First-principles data

r²SCAN predicts that WTiO4 (I41md) (+2.4% biaxial strain in (001), no Poisson relaxation) has a calculated band gap Eg of 0.00 eV. SCAN predicts that 3R-TaS2 (uniaxial [1-100] strain of +1%) has a calculated band gap Eg of 0.00 eV. r2SCAN+D3(BJ) gives In4Sb2Se9 (Cm) a calculated band gap Eg of 0.24 eV. PBEsol+D3(BJ) predicts that SrAg2Ga3 (P6/mmm) has a calculated band gap Eg of 0.00 eV. HSE06@PBE predicts that CsCdP3O6 (R3) has a calculated band gap Eg of 4.51 eV. HSE06@PBE predicts that K2PtI6 (P4/mnc) has a calculated band gap Eg of 1.35 eV. In the lab, it shows a band gap of 1.36 eV (powder). HSE12 predicts that NaAlSe2 (I-42d) has a calculated band gap Eg of 3.95 eV. DFT-LDA gives InSb (Pmna) (uniaxial [001] strain of +3%) a calculated band gap Eg of 0.00 eV. When unstrained InSb (zinc blende, F-43m) is measured, the band gap is 0.24 eV. SCAN gives hcp Ta a calculated band gap Eg of 0.00 eV. When Ta (phase not stated) is measured, the band gap is 0 eV (a metal, no gap). HISS predicts that MnFeCo2Pd6 (P21/m) has a calculated band gap Eg of 0.00 eV. GW (G0W0@HSE06) predicts that Li2ZnGeS4 (Ama2) has a calculated band gap Eg of 4.57 eV. Experimentally, Li2ZnGeS4 (α, orthorhombic) has a band gap of 4.07 eV. HSE gives RbKAg2Te2 (P-3m1) a calculated band gap Eg of 1.30 eV. DD-r2SCANH predicts that Cd2B2SiO7 (P-421m) has a calculated band gap Eg of 6.23 eV. HISS gives Na2CoS2 (Ibam) (remark: doubtful: it relaxed to a cell whose proportions differ from the given one's by over 8%) a calculated band gap Eg of 2.98 eV. sX-LDA predicts that La3CuTiS7 (P63) has a calculated band gap Eg of 2.45 eV. r2SCAN-L gives SnClF3 (Cmcm) (at a pressure of 4 GPa) a calculated band gap Eg of 2.57 eV. DD-r2SCANH predicts that Rb2NaCoH6 (P-3m1) has a calculated band gap Eg of 6.14 eV. WC predicts that Hf2CrMn (Fm-3m) has a calculated band gap Eg of 0.00 eV. HSE predicts that Cs2BaCd2Te4 (C2/m) has a calculated band gap Eg of 2.24 eV. HSE gives SrPbSnO4 (Cmcm) (cell parameters taken from SrCaSnO4) a calculated band gap Eg of 4.00 eV. GGA-PBEsol gives Cd4AsSe2I (Ama2) a calculated band gap Eg of 0.00 eV. HSE gives CuRh5Al9 (R3) a calculated band gap Eg of 0.00 eV. AM05 predicts that Al2BiO5 (C2/c) has a calculated band gap Eg of 0.00 eV. HSE06+D3 predicts that C2N4O4S3 (C2/c) (-3% biaxial strain in the (001) plane, other dimensions held) has a calculated band gap Eg of 2.69 eV. optB88-vdW gives IrNi3Cu4 (Cmm2) a calculated band gap Eg of 0.00 eV. sX-LDA gives BiAs2Te3 (P-3m1) (sheared by +3.6% between the [1-100] and [0001] axes) a calculated band gap Eg of 0.00 eV. PBEsol+DMFT gives CuAsSe4 (C2/m) a calculated band gap Eg of 0.00 eV. HSE gives InAlPBi (P3m1) a calculated band gap Eg of 0.00 eV. GGA-PBEsol predicts that FeCo2Ge4 (C2/m) (+2.4% biaxial strain in (001), no Poisson relaxation) has a calculated band gap Eg of 0.00 eV. r²SCAN predicts that Hf2Zr2N3 (R3m) (uniaxial [0001] strain of +0.8%) has a calculated band gap Eg of 0.00 eV. GGA-PBEsol gives CaPt2GaSi (P4/nmm) a calculated band gap Eg of 0.00 eV. LDA (VWN) gives MnAl (Pm-3m) a calculated band gap Eg of 0.00 eV.